DFT results

Be2AlB4 in Immm, No. 71 by linear response in r2SCAN => electron-phonon coupling λ 0.55
TaRu3H in Pm-3m, No. 221 by linear response in PBEsol => electron-phonon coupling λ 0.60
Cu2ScS4 in P-3m1 by linear response in PBEsol => electron-phonon coupling λ 0.18
LaIr3Zn2 in P6/mmm, No. 191 by linear response in PBEsol => electron-phonon coupling λ 1.39
SnAs in I4mm, No. 107 by linear response in r2SCAN => electron-phonon coupling λ 0.39; vs experimental value: SnAs (Fm-3m): electron–phonon coupling constant = 0.66 (single crystal, by McMillan's formula, inverted McMillan equation from Tc and calorimetric Debye temperature)
SrCu2 in P6/mmm, No. 191 by linear response in PBEsol => electron-phonon coupling λ 0.18
CaNbN2 in R-3m, No. 166 by linear response in PBEsol => electron-phonon coupling λ 1.19
MgPd3H in Pm-3m, No. 221 by linear response in PBEsol => electron-phonon coupling λ 0.58
La2N in I4_1/amd, No. 141 by linear response in PBEsol => electron-phonon coupling λ 0.79
Y2C2HCl in Cm, No. 8 by linear response in r2SCAN => electron-phonon coupling λ 0.77
Pd4Ga3Si in R3, No. 146 by linear response in PBEsol => electron-phonon coupling λ 0.23
ordered BaMg1.5Cd0.5 in R-3m, No. 166 by linear response in PBEsol => electron-phonon coupling λ 0.84